First-principles data

Q: What does PET-OMAD-S (machine-learned potential) give for tetragonal Cu3AuBr4 [I4/mmm]?
A: The wavenumber of the lowest-lying optical phonon at the Brillouin zone centre (negative if imaginary) is -49.57 cm^-1.

Measurements on HfSi (Pnma) find a density of 10.27 g/cm³ (FeB type) and a = 6.889, b = 3.772, c = 5.223 Å (diffraction, on the paper's own axes).
Task: estimate the PBE result for FeB-type HfSi [Pnma].
Answer: density 10.00 g/cc, mean nearest-neighbour (NN) spacing 2.591 Å, unit-cell parameter a 6.895 Å, length of lattice vector b 3.793 Å, c lattice constant 5.246 Å and mean Hf-site bond distance (CN = 7) 2.758 Å